Simulation summary

LiTaW2ON4 in P-6c2, hexagonal was studied in DFT-r2SCAN, where its atomic volume equals 10.5 Å^3/atom. LiVCl6 in R-3, rhombohedral was studied in r2SCAN+rVV10, where its atomic volume equals 21.1 Å^3/atom. Gd3Au5O12 in P-1 was studied in DFT-r2SCAN, where its atomic volume equals 13.4 Å^3/atom. Within r2SCAN+rVV10, MgGa2Al4SiN8 in Pm, monoclinic is found to have an atomic volume of 10.7 Å^3/atom. Within DFT-r2SCAN, BeSiB2P4 in I-4, tetragonal is found to have an atomic volume of 14.0 Å^3/atom. NaAgI2 in R-3m, rhombohedral was studied in DFT-r2SCAN, where its atomic volume equals 31.2 Å^3/atom. Within DFT-r2SCAN, gadolinium(III) oxide (Gd2O3) in C2/m, monoclinic is found to have an atomic volume of 14.4 Å^3/atom. As measured, Gd2O3 (Ia-3) has a volume of 15.70 Å³/atom (diffraction). Within DFT-r2SCAN, SrMg2F6 in Pnma, orthorhombic is found to have an atomic volume of 12.7 Å^3/atom. Cu2SiC2O2F6 in P-3, trigonal was studied in r2SCAN+U+rVV10, where its atomic volume equals 17.0 Å^3/atom. Within DFT-r2SCAN, GeClF in Pnma is found to have an atomic volume of 21.6 Å^3/atom. Within DFT-r2SCAN, Cs2TlCuTiTe4 in P212121 is found to have an atomic volume of 38.4 Å^3/atom. Within DFT-PBEsol, MgNi in P4/mmm, tetragonal is found to have an atomic volume of 13.6 Å^3/atom. Within DFT-r2SCAN, Nb2BC in Cmcm is found to have an atomic volume of 11.5 Å^3/atom. GaSiAsSe in P-6m2 was studied in vdW-DF3-opt2, where its atomic volume equals 23.6 Å^3/atom. KNaMgBr2Cl2 in Pnma was studied in DFT-r2SCAN, where its atomic volume equals 32.4 Å^3/atom. Within DFT-r2SCAN, Ni2In3SnO8 in C2/m, monoclinic is found to have an atomic volume of 12.6 Å^3/atom. TlBa2BiAsF5 in P3m1, trigonal was studied in rev-vdW-DF2, where its atomic volume equals 23.9 Å^3/atom. Within r2SCAN+D4, Y5N3F4 in I4/mmm is found to have an atomic volume of 13.3 Å^3/atom. Mn2IrO6 in P42/mnm, tetragonal was studied in r2SCAN+U, where its atomic volume equals 10.0 Å^3/atom. BaCo(SO4)2 in R-3, rhombohedral was studied in r2SCAN+U, where its atomic volume equals 12.7 Å^3/atom. Within DFT-HSE06, MgWC2 in I-42d is found to have an atomic volume of 14.0 Å^3/atom. Hf5Al6C9 in R-3m, rhombohedral was studied in DFT-r2SCAN, where its atomic volume equals 11.8 Å^3/atom. Within r2SCAN+rVV10, SnIrTe in P213, cubic is found to have an atomic volume of 22.4 Å^3/atom. Within DFT-r2SCAN, germanium monotelluride (GeTe) in R-3m, rhombohedral is found to have an atomic volume of 30.3 Å^3/atom. Experimentally, GeTe (Fm-3m) has a volume of 27.27 Å³/atom (diffraction). ScOs2C in Immm, orthorhombic was studied in rev-vdW-DF2, where its atomic volume equals 14.4 Å^3/atom. InAl4N5 in P21, monoclinic was studied in DFT-HSE06, where its atomic volume equals 11.2 Å^3/atom. Within DFT-r2SCAN, SrPt2AuB in P4mm is found to have an atomic volume of 17.1 Å^3/atom. CaHf3S6 in C2/m, monoclinic was studied in DFT-PBEsol, where its atomic volume equals 21.8 Å^3/atom. Within DFT-r2SCAN, La4Ni5Cu2 in P2/m, monoclinic is found to have an atomic volume of 19.7 Å^3/atom. VReB2 in Amm2, orthorhombic was studied in DFT-r2SCAN, where its atomic volume equals 9.4 Å^3/atom. Ge2SiI6 in R-3, rhombohedral was studied in r2SCAN+rVV10, where its atomic volume equals 35.0 Å^3/atom. Al5Nb3O12 in P-3c1, trigonal was studied in r2SCAN+rVV10, where its atomic volume equals 9.9 Å^3/atom.